Calculated properties

ordered W0.75Mo0.25SSe in Cm (sheared by +4.5% between the [001] and [010] axes) was studied in GFN1-xTB (tight binding), where its strain-induced change in total energy equals 8.534 meV/atom and its shear stress equals 3.375 GPa.

WReS3Se in P3m1 was studied in DFT-PBE, where its magnetic moment per atom equals 0.0 Bohr magnetons per atom.

ErCo9Si2 in I41/amd was studied in DFT-PBE, where its lattice parameter along the a axis equals 9.625 Å and its c lattice constant equals 6.257 Å.

Within DFT-PBE, TaWCO in P3m1 (fixed TaWCN cell) is found to have a mean nearest-neighbour (NN) spacing of 1.991 Å and an average distance from the O site to its 4 nearest neighbors of 2.166 Å.

As measured, PdMnSb (F-43m) has a volume of 20.16 Å³/atom (diffraction). Within PET-OMat-S (machine-learned potential), half-Heusler PdMnSb in F-43m is found to have a mean atomic volume of 20 Å^3/atom.

SrPtSb in P-6m2 (+1.5% biaxial strain in the (0001) plane) was studied in DFT-PBE, where its electronic density of states near the Fermi level (within about 0.2 eV) equals 0.498 states/eV per atom, its Fermi velocity averaged over the Fermi surface equals 5.842 10⁵ m/s and its mean in-plane normal stress in the tension-positive convention equals 2.328 GPa.

TaGe in F-43m was studied in AM05 (remark: without LO-TO splitting), where its highest optical phonon frequency at Γ equals 241 cm⁻¹.

Within DFT-PBEsol, ScLuSi2O7 in C2 is found to have a mean atomic volume of 12 Å^3/atom.

ordered Zn0.5Cd0.5O in P4/mmm was studied in DFT (LDA) (remark: doubtful: it includes the strain energy of another functional's geometry), where its E_f equals -1.4 eV/atom.

Within hybrid DFT (HSE06), Bi3SbTe6 in Pm (+2.4% strain along [100], no Poisson relaxation) is found to have a calculated energy band gap of 0.7 eV.

Within DFT-PBEsol, ordered In1.5Ga0.5NAs in P3m1 is found to have a mean atomic volume of 20 Å^3/atom.

Within DFT-PBEsol, BAlAsBi in R3m is found to have an E_f of 0.2 eV/atom.

Ba3Ti2SnO9 in Cmmm (+2.4% uniaxial deformation along [100]) was studied in rigid-ion Morse (force field), where its strain-induced change in total energy equals 5.454 meV/atom and its uniaxial stress (+ tensile, − compressive) equals 5.418 GPa.

Within DFT-PBEsol, PdNiGaAl in P4mm is found to have an E_f of -0.6 eV/atom.

ordered Ga0.5Al0.5N in Pmc21 was studied in DFT-PBEsol, where its hole effective mass (harmonic mean over directions) equals 0.605 m₀.

Within PET-OMat-S (machine-learned potential), ordered Hf0.5Ti0.5Ga2 in Pmmm (remark: without LO-TO splitting) is found to have a highest optical phonon frequency at Γ of 254 cm⁻¹.

Within LAK, ScNbB4 in P6/mmm is found to have a mean atomic volume of 10 Å^3/atom.

LaYRu4As4 in C2/m was studied in MACE-MPA-0 (machine-learned potential), where its modulus of rigidity (Hill average) equals 55.64 GPa, its E_Hill equals 145.3 GPa, its Poisson's ratio (Voigt–Reuss–Hill average) equals 0.306, its longitudinal sound velocity vl (polycrystalline) equals 4.858 km s⁻¹, its polycrystalline transverse sound velocity equals 2.568 km s⁻¹ and its Debye temperature from elastic constants equals 324.1 K.

Within rev-vdW-DF2, ordered W0.5Mo0.5Te2 in P-3m1 is found to have an E_f of -0.2 eV/atom.

antifluorite Li2S in Fm-3m (+2% biaxial strain in the (001) plane) was studied in DFT-PBEsol, where its static dielectric constant κ equals 8.

Within HSE06@PBE, ordered AlTe0.5Se0.5 in P63mc is found to have a calculated energy band gap of 1.6 eV.

In2AlP2As in P3m1 was studied in DFT-PBE, where its mean atomic volume equals 25 Å^3/atom.

Si5C3Ge2 in I-4m2 ((001) biaxial strain, ε = -3%) was studied in DFT (r2SCAN), where its lattice parameter along the a axis equals 3.259 Å, its c lattice constant equals 25.36 Å, its density ρ equals 3.966 g/cc, its mean nearest-neighbour (NN) spacing equals 2.000 Å, its shortest bond length from Ge to its first coordination sphere equals 2.304 Å and its d_max from Ge to its first coordination shell equals 2.308 Å.

Measurements on HfSiO4 (amorphous) find a band gap of 6.0 eV. HfSiO4 in P-4m2 was studied in DFT (LDA), where its calculated energy band gap equals 2.2 eV.